PBE+D3(BJ) run on Mo₄SSe₃Te₄ (P3m1, #156), biaxially strained by +1.6% in the (0001) plane, cell otherwise fixed finished: calculated band gap = 0.00 eV
rev-vdW-DF2 run on MnBi₂Te₄ (R3̄m, #166), +1.5% biaxial strain parallel to (0001) finished: a = 4.383 Å, lattice constant c = 40.34 Å, density ρ = 7.298 g/cm3, nearest-neighbor distance averaged over all atoms = 3.011 Å, d_min(Bi–first shell) = 3.069 Å, longest Bi bond length in the first coordination shell = 3.307 Å [experimental value: unstrained MnBi2Te4 (R-3m): a = 4.324, c = 40.888 Å (295 K, X-ray powder diffraction)]
HSE run on VSn₃S₇Se (P3m1, #156) finished: net magnetic moment μ = 0.08 μB/atom
DFT-LDA run on Cr₃Se₄, sheet, -1% uniaxial strain along the shortest lattice vector finished: density of states within about 0.2 eV of the Fermi energy = 0.486 states/eV per atom, spin polarisation near the Fermi level = 82.56 %, largest local spin magnetic moment μ_spin = 3.815 Bohr magnetons, E_strain = 0.606 meV/atom, uniaxial stress (tension positive) = -1.143 N/m
MEAM (force field) run on Co5Pd3 (Pm), -1% biaxial strain in the (100) plane finished: E_strain = 2.881 meV/atom, half-trace of the in-plane stress tensor (compression negative) = -3.714 GPa
LDA (VWN) run on CoAg (P4/mmm) finished: net magnetic moment μ = 0.85 μB/atom
r²SCAN run on BaSnF6 (R-3), -0.75% biaxial strain in the (0001) plane finished: cell volume per atom = 14.3 Å³/atom
PBE+SOC run on InS, sheet, uniaxial strain of +0.75% in the sheet plane, transverse to the shortest primitive vector finished: ionisation energy = 6.22 eV
DFT-LDA run on C14 Laves phase NbFe₂ (P6₃/mmc, #194), -1.5% biaxial strain parallel to (0001) (remark: doubtful) finished: calculated band gap = 0.00 eV
r²SCAN run on In₄P₃Cl₃ (P1̄, #2), +2% biaxial strain parallel to (001) finished: density of states within about 0.2 eV of the Fermi energy = 0.364 states/eV per atom
mBJ run on HfSn3O8 (C222), -2.25% biaxial strain in the (001) plane, other dimensions held finished: conduction-band effective mass = 0.43 mₑ
GGA-PBEsol run on Co₂NiSn₆ (P3̄m1, #164) finished: calculated band gap = 0.00 eV